Task: estimate the PBE+D3(BJ) result for HgMg2SeTe2 (space group P3m1, #156) (+1.2% (0001) biaxial strain).
Answer: lowest optical phonon at the zone centre (negative if imaginary) 22.82 cm⁻¹

Task: estimate the PBE+U result for NaMnTiO4 (space group Pnma).
Answer: largest spin moment on one atom 3.840 μB

Q: What does GW (G0W0@PBE) give for SnZnO2 (space group P4mm, #99)?
A: The theoretical band gap is 2.2 eV.

Task: estimate the DFT (PBEsol) result for Pb7SnS4Se4 (space group Cmmm) (-1.5% biaxial strain in the (100) plane).
Answer: volume 26 Å³/atom

Q: What does optB88-vdW give for Re3FeSi4 (space group R3, #146)?
A: The density of states within about 0.2 eV of the Fermi level is 0.583 states/eV per atom.

Task: estimate the DFT (PBE) result for Cd2HgS2Se (space group P3m1, #156) (remark: without LO-TO splitting).
Answer: highest zone-center phonon 271 cm-1

Task: estimate the SevenNet-0+D3(BJ) (machine-learned potential) result for Sr2InTaO6 (space group C2/m, #12).
Answer: volume 14 Å³/atom
Experimentally, it has a volume of 13.61 Å³/atom (diffraction).

Q: What does PET-OMat-S (machine-learned potential) give for TaMo2Cu2Al6 (space group Cm, #8)?
A: The lowest optical phonon at the zone centre (negative if imaginary) is 83.75 cm⁻¹.

Task: estimate the DFT (PBEsol) result for Ba2SrTi3O9 (space group Cmmm, #65) (under 20 GPa).
Answer: electron effective mass 0.51 m_e

Q: What does r2SCAN meta-GGA give for MnZnSnO4 (space group Pnma, #62)?
A: The largest spin moment on one atom is 4.520 μB.

Q: What does SevenNet-l3i5+D3(BJ) (machine-learned potential) give for PbSnO2 (space group P4mm, #99)?
A: The formation energy is -1.3 eV/atom.

Task: estimate the revPBE result for hcp Ni.
Answer: density of states within about 0.2 eV of the Fermi level 2.074 states/eV per atom, spin polarisation near the Fermi level -83.80 % and largest spin moment on one atom 0.665 μB
As measured, Ni (Fm-3m) has an ordered moment of 0.62 μB (for Ni, neutron scattering).

Task: estimate the PW91 result for Au2PdIn (space group P4/mmm, #123) (-2% (001) biaxial strain).
Answer: density of states within about 0.2 eV of the Fermi level 0.412 states/eV per atom and mean Fermi velocity 7.289 10⁵ m/s

Task: estimate the DFT (PBE) result for PtPd2NiSi4 (space group Pm) (-1.6% biaxial strain in the (001) plane).
Answer: lattice constant a 5.455 Å, lattice constant b 3.429 Å, lattice constant c 6.084 Å, density 8.448 g/cm³, mean distance to the nearest neighbour 2.391 Å and shortest distance from Si to its first shell of neighbours 2.354 Å

Q: What does BLYP give for alpha-MoB2 (-1% (0001) biaxial strain)?
A: The density of states within about 0.2 eV of the Fermi level is 0.554 states/eV per atom, the mean Fermi velocity is 5.814 10⁵ m/s, the energy relative to the unstrained cell is 3.208 meV/atom and the mean in-plane stress, positive in tension is -5.527 GPa.

Task: estimate the HSE06@PBE result for Ba2LaNbO6 (space group C2/m, #12) (under biaxial strain of -3.6% in the (001) plane, other dimensions fixed).
Answer: theoretical band gap 5.0 eV